First-principles data

At the MACE-MPA-0 (machine-learned potential) level, ordered SnS0.2Te0.8 (space group R-3m) (remark: without LO-TO splitting) shows a top optical phonon of 178 cm-1.

At the PET-MAD-S 1.6 (machine-learned potential) level, Pb4SSe2Te (space group P4mm) (remark: without LO-TO splitting) shows a top optical phonon of 192 cm-1.

In the lab, unstrained Cs2TlCl5 (Pnma) shows a volume of 32.49 Å³/atom (diffraction). At the r2SCAN0 level, Cs2TlCl5 (space group I4mm) (-0.75% uniaxial strain along [110]) shows a volume of 36.6 Å³/atom.

According to DFT (r2SCAN), CoNi6Ga (space group P4/mmm) has a volume of 10.9 Å³/atom.

At the BEEF-vdW level, NiSiP2 (space group P-4m2) (P-4m2 order) shows a density of states within about 0.4 eV of the Fermi level of 0.413 states/eV per atom.

At the DSH level, AlNbO4 (aluminum niobate) (space group P21212) (-1% biaxial strain in the (100) plane) shows a calculated band gap of 4.55 eV.

At the HSE06+D3 level, GeNH6F (space group R3m) shows a volume of 10.4 Å³/atom.

According to DFT (r2SCAN), MoWPt4Si6 (space group Pm) (-3% biaxial strain in the (001) plane, other dimensions held) has a mean distance to the nearest neighbour of 2.404 Å, a shortest distance from Mo to its first shell of neighbours of 2.466 Å and a longest distance from Mo to its first shell of neighbours of 2.935 Å.

At the hybrid DFT (HSE06) level, CuGa2Te4 (space group P-42m) shows a density of states within about 0.2 eV of the Fermi level of 0.414 states/eV per atom, a shear modulus (Hill average) of 11.96 GPa, a Young's modulus (Hill average) of 32.25 GPa, an energy relative to the Fmm2 structure of 2.39 meV/atom, a Poisson's ratio (Hill average) of 0.348 and a longitudinal speed of sound in a polycrystal of 2.996 km/s.

According to BEEF-vdW, Hf3Au5 (space group P4/mmm) has a density of states within about 0.2 eV of the Fermi level of 0.602 states/eV per atom.

At the PET-OMat-S (machine-learned potential) level, Ti2Ni4CdGa (space group P4/mmm) shows an energy of formation of -0.25 eV/atom.

Experimentally, C5H14ClN3 (P21/c) has a = 6.969 Å (120 K, X-ray diffraction, on the paper's own axes). According to HSE06+D3, C5H14ClN3 (space group P21/c) (at 2 GPa) has a lattice constant a of 6.776 Å, a lattice constant b of 12.22 Å, a lattice constant c of 9.670 Å, a density of 1.420 g/cm³, a mean distance to the nearest neighbour of 1.156 Å and a shortest distance from Cl to its first shell of neighbours of 2.112 Å.